fergusonite DyNbO4: calculated and measured properties

Band gap: calculated: r²SCAN 1.37 eV; HSEsol 4.88 eV; HISS 5.90 eV; SCAN+rVV10 1.46 eV; LDA 0.00 eV; HSE06 5.05 eV | expt.: 4.93 eV (monoclinic fergusonite, powder, UV-vis diffuse reflectance)
Static dielectric constant: calculated: r²SCAN 19.4; r²SCAN0 18.3 | expt.: 17.8 (ceramic, microwave frequency (GHz))